## strontium titanium oxide (SrTiO3) (#38)
MACE-MPA-0 (machine-learned potential) results
volume per atom: 12 Å3/atom
measured: SrTiO3 (Pm-3m): volume = 11.85 Å³/atom (diffraction)

## cuprous selenide (Cu2Se) (#224)
r²SCAN results
volume per atom: 23 Å3/atom
measured: Cu2Se (F-43m): volume = 16.60 Å³/atom (diffraction)

## InS (P63/mmc)
PBE+D3(BJ) results
volume per atom: 26 Å3/atom
measured: InS (Pnnm): volume = 23.29 Å³/atom (diffraction)

## magnesium gold antimonide (Mg6AuSb) (#38)
r²SCAN results
volume per atom: 22 Å3/atom

## AuAg2CuIn12 (Pmm2)
PET-OMat-S (machine-learned potential) results
volume per atom: 26 Å3/atom

## Pb2Hg2SeTe3 (Cm), +2.4% uniaxial strain along [010]
SevenNet-0 (machine-learned potential) results
volume per atom: 36 Å3/atom

## As3B2Ga (#156)
LDA results
volume per atom: 16 Å3/atom

## rocksalt scandium monosulfide, ε_biax = +2% in the (001) plane
SCAN results
volume per atom: 18 Å3/atom
measured: unstrained ScS (Fm-3m): volume = 17.23 Å³/atom (diffraction)

## magnesium tin arsenide (MgSnAs2) (#46)
GGA-PBE results
volume per atom: 35 Å3/atom

## intermetallic Fe3Co4Pt (#65), +1.2% uniaxial strain parallel to [001]
EAM (force field) results
remark: doubtful: it relaxed to a cell whose proportions differ from the given one's by over 8%
volume per atom: 11 Å3/atom

## Ge (Ia-3)
GFN1-xTB (tight binding) results
volume per atom: 23 Å3/atom
measured: Ge (Fd-3m): volume = 22.64 Å³/atom (298 K, diffraction)

## niobium titanium vanadium oxide (NbTi2VO8) (#8)
GGA-PBEsol results
volume per atom: 12 Å3/atom